Simulation summary

With PBEsol, we obtain for tetragonal DyCu2Si2 in No. 139 a net magnetic moment of 0.94 μB/atom.
Calculations on CrNiSn in F-43m with WC (remark: not the ground state) yield a density of states within about 0.2 eV of the Fermi level of 1.148 states/eV per atom, a mean Fermi velocity of 1.283 10⁵ m/s, a spin polarisation near the Fermi level of 66.64 % and a largest spin moment on one atom of 2.193 μB.
With HSE06, we obtain for layered double perovskite Cs4CdBi2Cl12 a formation energy of -1.57 eV/atom.
Calculations on Pt3Au7 in Amm2 (on the lattice of Pt3Pd7) with PBEsol yield a density of states within about 0.2 eV of the Fermi level of 0.447 states/eV per atom.
Calculations on monoclinic PbTiO3 in No. 11 with GLLB-SC yield a computed band gap of 4.63 eV.
With HSE06, we obtain for rhombohedral SmCsSe2 in No. 166 a density of states within about 0.2 eV of the Fermi level of 0.742 states/eV per atom, a spin polarisation near the Fermi level of 99.00 % and a largest spin moment on one atom of 5.412 μB.
With TM, we obtain for hexagonal Mg3RuPd2Ge3 in No. 189 a computed band gap of 0.00 eV.
Calculations on alpha-cristobalite GeO2 in No. 92 (sheared by +1.2% between the [100] and [001] axes) with DD-PBE0 yield a computed band gap of 7.50 eV. When unstrained GeO2 (rutile, P42/mnm) is measured, the band gap is 4.68 eV (10 K, optical absorption).
With r2SCAN, we obtain for La3Sn4Ge2 in C2/m (on the lattice of La3Al4Ge2) a mean distance to the nearest neighbour of 2.723 Å and a mean distance from the Sn site to its 3 nearest neighbours of 2.664 Å.
Calculations on tetragonal KSrP in No. 129 with HSE06 yield a computed band gap of 1.71 eV.
Calculations on rhombohedral Al7P2AsSb4 in No. 160 (same cell size and shape as Ga7P2AsSb4) with HSE06 yield a computed smallest direct gap of 1.045 eV.
Calculations on monoclinic RbKCu4Cl4I2 in No. 6 with PBEsol (remark: doubtful) yield a hole mass (harmonic mean over directions) of 2.387 m_e.
Calculations on monoclinic Cs4MgCdPb2 in No. 12 with r2SCAN yield an elastic Debye temperature of 91.76 K.
With LDA, we obtain for triclinic Y4N2STeSe in No. 2 (P-1 configuration, 60% heteroatomic pairs) (remark: doubtful: it includes the strain energy of another functional's geometry) a formation energy of -2.10 eV/atom.
With HSE06+D3, we obtain for monoclinic BiSeBr in No. 11 (same cell size and shape as BiSeCl) a computed band gap of 1.78 eV. Measurements on unstrained BiSeBr (Pnma) find a band gap of 1.5 eV (experimental value quoted from Springer Materials).
Calculations on hexagonal ReB2 in No. 194 with r2SCAN yield a density of states within about 0.4 eV of the Fermi level of 0.351 states/eV per atom.
With rev-vdW-DF2, we obtain for monoclinic CdSnSTe in No. 11 (same cell size and shape as PbSnSTe) (remark: doubtful: the gap is so narrow that the bands may be crossed or inverted) a computed band gap of 0.11 eV.
Calculations on tetragonal NbNi2 in No. 139 with HSE06 yield a lowest optical phonon at the zone centre (negative if imaginary) of 176.5 cm⁻¹.
With r2SCAN, we obtain for rhombohedral In4Al3Sb7 in No. 160 (R3m configuration, 29% heteroatomic pairs) a formation energy of -0.23 eV/atom.
With PET-MAD-S 1.6 (machine-learned potential), we obtain for orthorhombic ordered Hf0.25Ti0.75Ge in No. 47 a lowest optical phonon at the zone centre (negative if imaginary) of -54.31 cm⁻¹.
Calculations on trigonal Sc3PtZn2 in No. 164 with PET-OMat-S (machine-learned potential) (remark: without LO-TO splitting) yield a highest zone-center phonon frequency of 236 cm-1.
Calculations on tetragonal PbGeTe6 in No. 123 with r2SCAN+rVV10 yield a volume of 31.3 Å³/atom.
With r2SCAN, we obtain for orthorhombic ordered Sn0.25Ge0.625Si0.125 in No. 25 a volume of 25.4 Å³/atom.
Calculations on β-CsPbBr3 with optB88-vdW yield a computed band gap of 1.89 eV.